{"formula": "tetragonal Ca3BN3", "sg": "P4/mmm, #123", "xc": "r²SCAN", "cell volume per atom [Å3/atom]": 14.6, "measured": "volume = 14.78 Å³/atom (diffraction)"}
{"formula": "monoclinic Nb4Ta2AsP5", "sg": "Cm, #8", "xc": "GGA-PBEsol", "cell volume per atom [Å3/atom]": 15.8}
{"formula": "InGa3Al2P6", "sg": "Cm", "xc": "PET-OMAD-S (machine-learned potential)", "cell volume per atom [Å3/atom]": 21.1}
{"formula": "orthorhombic InScO3", "sg": "Pnma, #62", "xc": "GGA-PBEsol", "cell volume per atom [Å3/atom]": 11.9}